How well do first-principles methods describe CaBeB2O5 (P21/c)?

### Volume
| source | value | notes |
|---|---|---|
| r2SCAN | 9.09 Å³/atom | calculated |
| lab | 9.16 Å³/atom | diffraction |